Experiment gives NaCrSe2 (R-3m) a saturation moment per atom of 0.75 μB (single crystal, in a saturating field, 2 K, SQUID magnetometry). Within r2SCAN+rVV10, NaCrSe2 in R-3m (remark: the magnetic order is undecided) is found to have a net magnetic moment of 0.75 μB per atom.
Cs2HgPdBr6 in I4/mmm was studied in r2SCAN+rVV10, where its net magnetic moment equals 0.00 μB per atom.
Zr2Y2Te5 in P-3m1 was studied in DFT (PBE), where its net magnetic moment equals 0.00 μB per atom.
Measurements on Os4EuSb12 (Im-3) find a saturation moment per atom of 0.3529 μB (1.8 K, magnetisation). Within r2SCAN meta-GGA, filled skutterudite Os4EuSb12 is found to have a net magnetic moment of 0.34 μB per atom.
Within r2SCAN meta-GGA, CsSnAs in Pmn21 is found to have a net magnetic moment of 0.00 μB per atom.
CoThSi3 in I4mm was studied in r2SCAN meta-GGA, where its net magnetic moment equals 0.00 μB per atom.
Al2YSbSe6 in Pm was studied in r2SCAN+rVV10, where its net magnetic moment equals 0.00 μB per atom.
ordered Sc0.2In0.8N in Cmc2_1 was studied in r2SCAN meta-GGA, where its net magnetic moment equals 0.00 μB per atom.
Within r2SCAN+rVV10, AuCuTe in F-43m is found to have a net magnetic moment of 0.00 μB per atom.
Within r2SCAN+rVV10, lead tin tetrafluoride (PbSnF4) in P2/c is found to have a net magnetic moment of 0.00 μB per atom.
Within r2SCAN+rVV10, Tl2TeBr6 in Fm-3m is found to have a net magnetic moment of 0.00 μB per atom.
Al4Si9P3 in P-4m2 was studied in r2SCAN meta-GGA, where its net magnetic moment equals 0.00 μB per atom.
BaTl2Te2 in R-3m was studied in r2SCAN+rVV10, where its net magnetic moment equals 0.00 μB per atom.
ZrLi2Br6 in P-31m was studied in rev-vdW-DF2, where its net magnetic moment equals 0.00 μB per atom.
Within r2SCAN+rVV10, Ba2ZrO3F2 in Imm2 is found to have a net magnetic moment of 0.00 μB per atom.
Within r2SCAN meta-GGA, MoLiRb5O6 in P-42m is found to have a net magnetic moment of 0.00 μB per atom.
Within HSE06 hybrid DFT, GaInO3 in R-3 is found to have a net magnetic moment of 0.00 μB per atom.
Within r2SCAN meta-GGA, SnCdPt in P4/nmm is found to have a net magnetic moment of 0.00 μB per atom.
Within DFT (PBEsol), ReTaO6 in R3 is found to have a net magnetic moment of 0.00 μB per atom.
BeMoLiB2 in I-4m2 was studied in r2SCAN meta-GGA, where its net magnetic moment equals 0.00 μB per atom.
Within r2SCAN+rVV10, ThBiSe in P4/nmm is found to have a net magnetic moment of 0.00 μB per atom.
Ca3SbH(BH4)2 in P21 was studied in r2SCAN meta-GGA, where its net magnetic moment equals 0.00 μB per atom.
magnesium chloride bromide (MgBrCl) in P3m1 was studied in r2SCAN+rVV10, where its net magnetic moment equals 0.00 μB per atom.
Within r2SCAN+rVV10, Zr2Te4O11Cl2 in P-1 is found to have a net magnetic moment of 0.00 μB per atom.
BaTeS3 in R3m was studied in r2SCAN meta-GGA, where its net magnetic moment equals 0.00 μB per atom.
TlSe-type thallium indium sulfide was studied in r2SCAN meta-GGA, where its net magnetic moment equals 0.00 μB per atom.
TlNi4Sc in F-43m was studied in r2SCAN meta-GGA, where its net magnetic moment equals 0.00 μB per atom.
ZnBaSb8 in P4/nmm was studied in r2SCAN+rVV10, where its net magnetic moment equals 0.00 μB per atom.
CdFr4P2 in R-3m was studied in r2SCAN+rVV10, where its net magnetic moment equals 0.00 μB per atom.
Within r2SCAN+rVV10, Re2Bi4O13 in P2_1 is found to have a net magnetic moment of 0.00 μB per atom.
PtIrBa2Br in P-6m2 was studied in DFT-LDA, where its net magnetic moment equals 0.00 μB per atom.
Ru2BaH7 in Cmmm was studied in r2SCAN meta-GGA, where its net magnetic moment equals 0.00 μB per atom.